WC predicts that Cu2NbAs2 (space group P-3m1) (remark: without LO-TO splitting) has a highest zone-center phonon of 231 cm⁻¹.
DFT (r2SCAN) predicts that Ti2V2Ir (space group I4/mmm) has a lattice constant a of 3.058 Å, a lattice constant c of 15.46 Å, a density of 8.953 g/cm³ and a mean distance to the nearest neighbour of 2.625 Å.
MACE-MPA-0 (machine-learned potential) gives SnHgS2 (space group #156) (remark: doubtful: it relaxed to a cell whose proportions differ from the given one's by over 8%) a formation energy of -0.3 eV per atom.
DFT (PBEsol) predicts that MgHf3C (space group Pm-3m) has a bulk modulus of 139 GPa.
DFT (PBEsol) gives VAg (space group #129) a lowest optical phonon at the zone centre (negative if imaginary) of 51.17 cm⁻¹.
DFT (r2SCAN) gives RuAsP (space group #31) a formation energy of -0.6 eV per atom.
DFT (PBEsol) predicts that YScGe2O7 (space group #5) (remark: doubtful) has a hole mass (harmonic mean over directions) of 1.884 m_e.
OFR2 predicts that AgCuAl4 (space group #124) has a theoretical band gap of 0.0 eV.
r²SCAN+SOC predicts that Rh2Bi2SeS (space group #4) has a formation energy of -0.4 eV per atom.
hybrid DFT (HSE06) gives Be2Hg2STe3 (space group #25) (-1% isotropic strain within the (001) plane) a volume of 26 Å³ per atom.
WC gives MgZn2S2Se (space group #119) a hole mass (harmonic mean over directions) of 0.401 m_e.
PET-MAD-S 1.6 (machine-learned potential) predicts that Ca2OPo (space group #129) has a shear modulus (Hill average) of 25.58 GPa, a Young's modulus (Hill average) of 66.31 GPa, an elastic constant C11 of 91.88 GPa, an elastic constant C12 of 69.15 GPa, an elastic constant C13 of 21.14 GPa and an elastic constant C33 of 90.26 GPa.
r²SCAN+D3(BJ) gives GaBr2Cl (space group #1) a theoretical smallest direct gap of 3.384 eV.
DFT (LDA) predicts that V3Nb (space group P4/mmm) has a volume of 14 Å³ per atom.
mBEEF predicts that Y2SbTe (space group #160) has a formation energy of -1.4 eV per atom.
SevenNet-l3i5 (machine-learned potential) gives K2SCl4 (space group #139) a formation energy of -1.2 eV per atom.
r²SCAN+D3(BJ) predicts that AcF2I (space group #164) (under uniaxial strain of -1.6% in the [1-100] direction) (remark: without LO-TO splitting) has a highest zone-center phonon of 340 cm⁻¹.
BEEF-vdW gives GeSi6C (space group P3m1) a volume of 18 Å³ per atom.
SCAN predicts that Ga4NP2As (space group #160) (at p = 6 GPa) has a density of states within about 0.2 eV of the Fermi level of 0.045 states/eV per atom.
DFT (LDA) gives Mg2Zn3S2Te3 (space group R3m) an electron effective mass of 0.17 electron masses.
PET-OMAD-S (machine-learned potential) predicts that Mg5S4Se (space group #139) has a volume of 18 Å³ per atom.
In the lab, CuInTe2 (I-42d) shows a volume of 29.33 Å³/atom (diffraction). DFT (PBEsol) predicts that CuInTe2 (space group I-42d) has a volume of 30 Å³ per atom.
rMS-RPBEl gives CdHg3O4 (space group Pm-3m) (remark: doubtful: the cell and its end members may not have kept one structure) an energy of mixing from CdO and HgO in the Fm-3m structure of 2.047 meV/atom.
DFT (PBEsol) gives CsH2As (space group C2) a formation energy of -0.3 eV per atom.
Experiment gives unstrained Ca (Fm-3m) a volume of 43.63 Å³/atom (299 K, diffraction). MEAM (force field) gives fcc calcium (under uniaxial strain of +3% in the [111] direction) a volume of 44 Å³ per atom.
In experiments on GdOCl (P4/nmm), the formation enthalpy is -983.7 kJ/mol (tetragonal, 298 K). SevenNet-0 (machine-learned potential) gives GdOCl (space group P4/nmm) a formation energy of -2.5 eV per atom.
DFT (r2SCAN) gives RbScCdF6 (space group #149) a formation energy of -3.4 eV per atom.
DFT (PBEsol) predicts that TaCu2Al (space group #99) (remark: without LO-TO splitting) has a highest zone-center phonon of 317 cm⁻¹.
DFT (r2SCAN) predicts that ZnAlAsS (space group #160) (-3.6% isotropic strain within the (0001) plane) has a theoretical smallest direct gap of 1.761 eV.
optB88-vdW predicts that TaV3In2C2 (space group P3m1) has a density of states within about 0.2 eV of the Fermi level of 0.707 states/eV per atom.
r²SCAN+rVV10 predicts that Sn6SiS4O4 (space group #216) has a density of 5.021 g/cm³, a mean distance to the nearest neighbour of 2.212 Å, a lattice constant a of 10.72 Å, a mean distance from O to its nearest neighbour of 1.665 Å and a mean distance from S to its nearest neighbour of 2.486 Å.
DFT (r2SCAN) gives LiScTe2 (space group #164) a hole mass (harmonic mean over directions) of 0.293 m_e.